Calculated properties

[HSE06, on the structure from r2SCAN] AgC2O2 (C2/m): electronic contribution to the relative permittivity at the HSE06 level = 3.84
[HSE06, on the structure from r2SCAN] Sr(SCN)₂ (#12): electronic contribution to the relative permittivity at the HSE06 level = 3.12
[HSE06, on the structure from r2SCAN] NaScTi₂O₆ (#7): electronic contribution to the relative permittivity at the HSE06 level = 5.09
[HSE06, on the structure from r2SCAN] zinc-blende BeSe: electronic contribution to the relative permittivity at the HSE06 level = 5.57; vs measured: electronic permittivity = 6.1
[HSE06, on the structure from r2SCAN] Mg(SCN)₂ (#12): electronic contribution to the relative permittivity at the HSE06 level = 3.01
[HSE06, on the structure from r2SCAN] K2NaAlF6 (Fm-3m): electronic contribution to the relative permittivity at the HSE06 level = 1.91
[HSE06, on the structure from r2SCAN+rVV10] CuAu3S2 (R-3m): electronic contribution to the relative permittivity at the HSE06 level = 6.18
[HSE06, on the structure from r2SCAN+rVV10] KLiBeF₄ (#173): electronic contribution to the relative permittivity at the HSE06 level = 1.77
[HSE06, on the structure from r2SCAN] cubic Cs₃AlF₆: electronic contribution to the relative permittivity at the HSE06 level = 2.17
[HSE06, on the structure from r2SCAN] α-Al2O3 (R-3c): electronic contribution to the relative permittivity at the HSE06 level = 3.05; vs measured: electronic permittivity = 3.1 (single crystal, 300 K)
[HSE06, on the structure from r2SCAN+rVV10] Na2BrCl5 (C2/m): electronic contribution to the relative permittivity at the HSE06 level = 3.23
[HSE06, on the structure from r2SCAN] BiTaOF₆ (#4): electronic contribution to the relative permittivity at the HSE06 level = 2.67
[HSE06, on the structure from r2SCAN] LuBi(PO₄)₂ (#154): electronic contribution to the relative permittivity at the HSE06 level = 3.07
[HSE06, on the structure from r2SCAN+rVV10] Ca₇Hg₅O₆Br₁₂ (#6): electronic contribution to the relative permittivity at the HSE06 level = 3.59
[HSE06, on the structure from r2SCAN+rVV10] Rb₂BrCl₅ (#166): electronic contribution to the relative permittivity at the HSE06 level = 3.27
[HSE06, on the structure from r2SCAN] Ra₂MgF₆ (#225): electronic contribution to the relative permittivity at the HSE06 level = 2.37